* InY<sub>3</sub>N<sub>4</sub> (No. 221): r2SCAN+rVV10 calculated energy gap 0.0 eV
* MoSSe (No. 164), isolated sheet, 3 monolayers: r2SCAN meta-GGA calculated energy gap 0.8 eV; vs observed: MoSSe (P3m1): optical gap = 1.68 eV (film, 1 layer, photoluminescence)